tetragonal Sr2ZnSn2OS6 (P-421m) by LAK → lattice parameter a 9.778 angstrom, c-axis length 6.433 angstrom; vs measured: a = 9.664, c = 6.33 Å (tetragonal)
InTe (Fm-3m) by r²SCAN → E_coh 2.72 eV per atom
orthorhombic NaB15 (Imma) by HSE06+D3 → average volume per atom 8 Å3/atom; vs measured: volume = 7.92 Å³/atom (diffraction)
chalcopyrite CuGaSe2 (I-42d) by r2SCAN+D3 → average volume per atom 21 Å3/atom; vs measured: volume = 21.76 Å³/atom (293 K, diffraction)
MoBr3 (Pmmn) by vdW-DF3-opt2 → average volume per atom 28 Å3/atom; vs measured: volume = 28.53 Å³/atom (diffraction)
B2 ScRu (Pm-3m) by PBE+D3 → ΔH_f -0.6 eV per atom; vs measured: formation enthalpy = -0.4612 eV/atom (powder, direct synthesis calorimetry)
orthorhombic Cs2Sb (Pnma) by B3LYP → calculated E_gap 0.9 eV
monoclinic KClO3 by revTPSS → ΔH_f -0.7 eV per atom; vs measured: formation enthalpy = -0.8244 eV/atom (298.15 K, National Bureau of Standards evaluation of thermochemical measurements)
ErSi (Cmcm) by B3LYP → average volume per atom 21 Å3/atom; vs measured: volume = 20.49 Å³/atom (diffraction)
tetragonal GdC2 (I4/mmm) by LAK → ΔH_f -0.2 eV per atom; vs measured: formation enthalpy = -25 kcal/mol, or -0.361 eV/atom (298 K)
TiCoSn (F-43m) by RPBE → average volume per atom 18 Å3/atom; vs measured: volume = 18.08 Å³/atom (diffraction)
rhombohedral CrF3 (R-3c) by vdW-DF-cx → ΔH_f -2.7 eV per atom; vs measured: formation enthalpy = -266.1 kcal/mol
monoclinic CuHg(SeO3)2 (P21/c), r2SCAN-optimized structure by HISS → calculated E_gap 4.8 eV
monoclinic GeP by vdW-DF3-opt2 → ΔH_f 0.0 eV per atom; vs measured: formation enthalpy = -21 kJ/mol (298.15 K)
yellow InCl by GGA-PBE → lattice parameter a 12.590 angstrom; vs measured: a = 12.37 Å (cubic)
argyrodite Ag8GeS6, r2SCAN-optimized structure by LC-ωPBE → calculated minimum vertical gap between the valence and conduction bands 6.38 eV; vs measured: band gap = 1.4 eV (single crystal)
rhombohedral Na3Sn2ClF6 (R-3c), r2SCAN-optimized structure by mBJ → calculated E_gap 4.2 eV; vs measured: band gap = 3.88 eV (UV-vis-NIR diffuse reflectance)
rock-salt AgF (Fm-3m) by MACE-MPA-0 (a learned potential that was trained on PBE), at its own relaxed structure and not DFT's → ΔH_f -0.9 eV per atom; vs measured: formation enthalpy = -205 kJ/mol, or -1.06 eV per atom (at 298 K, from a thermochemical table)
cubic Ca3Fe2Si3O12 (Ia-3d) by r2SCAN+rVV10 → average volume per atom 11 Å3/atom; vs measured: volume = 10.96 Å³/atom (diffraction)
CsCl-type TiCo by BLYP → magnetic moment 0.4 Bohr magnetons per atom
CrBr3 (R-3) by optB86b-vdW → spin magnetic moment of Cr 2.80 μ_B; vs measured: ordered moment = 2.83 μB (rhombohedral BiI3 type, for Cr, polarized neutron diffraction)
tetragonal IrO2 (P42/mnm) by B3LYP → lattice parameter a 4.528 angstrom, c-axis length 3.170 angstrom; vs measured: a = 4.49, c = 3.14 Å (rutile)
monoclinic KAsSe2 (Cc) by LAK → calculated minimum vertical gap between the valence and conduction bands 1.95 eV
monoclinic K2FeGe3Se8 (P21) by vdW-DF3-opt2 → ΔH_f -0.5 eV per atom
tetragonal HfAg (P4/nmm) by MACE-MPA-0 (a learned potential that was trained on PBE), at its own relaxed structure and not DFT's → ΔH_f -0.1 eV per atom
rhombohedral SnP2S6 (R3) by r²SCAN → ΔH_f -0.4 eV per atom
monoclinic SrAl2O4, r2SCAN-optimized structure by HSE → calculated minimum vertical gap between the valence and conduction bands 6.04 eV; vs measured: optical gap = 6.5 eV (onset of fundamental absorption in VUV spectra)
NaCl-type CsF, r2SCAN-optimized structure by r2SCAN0 → calculated E_gap 8.4 eV; vs measured: band gap = 9.8 eV (NaCl structure)
rock-salt LiH by rev-vdW-DF2 → B_0 36 GPa; vs measured: bulk modulus = 31.3 GPa (single crystal, 298 K, natural Li isotopes, adiabatic)
monoclinic Li(H2SeO3)(HSeO3) (Pc) by MS2 → lattice parameter a 5.481 angstrom, b-axis length 8.073 angstrom, c-axis length 7.165 angstrom, β 123.10 degrees
α-Cs3Sb2Cl9 (P321) by BLYP → ΔH_f -1.5 eV per atom
antifluorite K2O by LAK → ΔH_f -1.2 eV per atom; vs measured: formation enthalpy = -86 kcal/mol (298 K)